Calculations on NbF$_{4}$ (space group I4/mmm) (+2% [100] uniaxial strain) with vdW-DF2 yield a volume of 14.3 Å^3/atom.
With AM05, we obtain for Cs$_{2}$KMoCl$_{6}$ (space group Fm$\bar{3}$m) a magnetic moment of 0.30 Bohr magnetons per atom.
With r2SCAN meta-GGA, we obtain for Ca2CN2I2 (space group C2/m) (remark: doubtful) a m$_{h}$* (harmonic average over directions) of 0.877 mₑ.
With r2SCAN+SOC, we obtain for Ti$_{4}$RuAlC$_{2}$ (space group P$\bar{6}$m2) a formation energy per atom of -0.75 eV/atom.
Calculations on ZrAuCl$_{6}$ (space group P$\bar{1}$) (-3% isotropic strain within the (010) plane) with HSE06+D3(BJ) yield a N(E) within ~0.2 eV of E$_{F}$ of 0.516 states/eV per atom, an E(ε) − E(0) of 11.22 meV per atom and a mean in-plane stress (negative in compression) of -2.510 GPa.
Calculations on Al$_{3}$VO$_{4}$Cl$_{4}$ (space group Fmm2) (lattice fixed to that of Sc$_{3}$VO$_{4}$Cl$_{4}$) with rVV10 yield a magnetic moment of 0.17 Bohr magnetons per atom.
With HSE06+D3(BJ), we obtain for Cl (space group P2$_{1}$/c) (remark: doubtful: it relaxed to a cell whose proportions differ from the given one's by over 8%) a volume of 29.2 Å^3/atom. As measured, Cl (Cmce) has a volume of 28.86 Å³/atom (113 K, diffraction).
With HSE06 hybrid DFT, we obtain for stannite Cu$_{2}$ZnSiTe$_{4}$ ((100)-plane biaxial strain: +2.4%, cell clamped out of plane) a theoretical lowest direct band-gap energy E$_{dir}$ of 1.000 eV. Measurements on unstrained Cu2ZnSiTe4 (stannite, I-42m) find a band gap of 1.47 eV (300 K, direct).
Calculations on KCuI$_{2}$ (space group I$\bar{4}$2d) with DFT (PBEsol) (remark: doubtful: it relaxed to a cell whose proportions differ from the given one's by over 8%; without LO-TO splitting) yield a highest phonon wavenumber at q = 0 (without LO–TO splitting) of 163 1/cm.
Calculations on SrYRu$_{2}$Ge$_{2}$ (space group P4mm) (lattice fixed to that of SrCaRu$_{2}$Ge$_{2}$) with LAK yield a theoretical band gap of 0.00 eV.
With DFT-LDA, we obtain for IrCuAl$_{2}$ (space group Cmme) a N(E) within ~0.4 eV of E$_{F}$ of 0.086 states/eV per atom.
Calculations on Pt3Ni2 (space group C2/m) with PET-OMat-S (machine-learned potential) yield a volume of 13.8 Å^3/atom.
With DFT (PBEsol), we obtain for Ti$_{3}$Cu$_{2}$Zn (space group P4/mmm) (remark: without LO-TO splitting) a highest phonon wavenumber at q = 0 (without LO–TO splitting) of 250 1/cm.
Calculations on RbPbTlBr6 (space group P312) (-0.75% biaxial strain in the (11-20) plane) with DFT (PBEsol) yield an E(ε) − E(0) of 0.117 meV per atom and a mean in-plane stress (negative in compression) of -0.062 GPa.
Calculations on rock-salt TiC (space group Fm-3m) (+0.75% uniaxial strain along [001]) with PET-MAD-S 1.6 (machine-learned potential) yield a volume of 10.3 Å^3/atom. When unstrained TiC (Fm-3m) is measured, the volume is 10.13 Å³/atom (diffraction).
With SevenNet-l3i5 (machine-learned potential), we obtain for Ba$_{2}$Bi$_{2}$O$_{7}$ (space group Imma) a volume of 17.3 Å^3/atom.
With PET-OMAD-S (machine-learned potential), we obtain for HfV$_{3}$P$_{2}$ (space group I4mm) (-1.5% isotropic strain within the (110) plane) a volume of 13.3 Å^3/atom.
Calculations on ZrZnGe$_{2}$ (space group P4/nmm) with r2SCAN meta-GGA (remark: doubtful) yield a N(E) within ~0.2 eV of E$_{F}$ of 0.175 states/eV per atom.
With DFT-LDA, we obtain for 2H-SnS$_{2}$ (space group P$\bar{3}$m1) (+1.6% isotropic strain within the (10$\bar{1}$0) plane) a volume of 22.3 Å^3/atom.
Calculations on Ag$_{2}$AlGaS$_{3}$Te (space group P1) with HSE06 hybrid DFT yield an energy relative to the composition-weighted average of Ag$_{2}$Al$_{2}$S$_{3}$Te and Ag$_{2}$Ga$_{2}$S$_{3}$Te in their C2 forms of 0.402 meV per atom.
Calculations on ferroelectric LiNbO$_{3}$ (pressurized to 3 GPa) with rMS-RPBEl yield a volume of 10.7 Å^3/atom. In the lab, LiNbO3 (R3c) at ambient pressure shows a volume of 10.62 Å³/atom (293 K, diffraction).
With HSE12, we obtain for CaMg$_{5}$As$_{4}$ (space group P$\bar{3}$m1) (-4.5% isotropic strain within the (10$\bar{1}$0) plane) a theoretical lowest direct band-gap energy E$_{dir}$ of 2.217 eV, an E(ε) − E(0) of 31.77 meV per atom and a mean in-plane stress (negative in compression) of -5.442 GPa.
Calculations on SnSe (space group P2$_{1}$/m) with AFQMC yield an E$_{coh}$ of 3.474 eV/atom. When SnSe (Pnma) is measured, the cohesive energy is 619 kJ/mol, or 3.21 eV per atom (heats of formation).
With DFT (PBEsol), we obtain for Li$_{3}$PO$_{4}$ (space group I$\bar{4}$2m) (remark: without LO-TO splitting) a highest phonon wavenumber at q = 0 (without LO–TO splitting) of 988 1/cm. As measured, Li3PO4 (Pnma) has a highest zone-centre phonon of 1153 cm⁻¹ (powder, infrared absorption).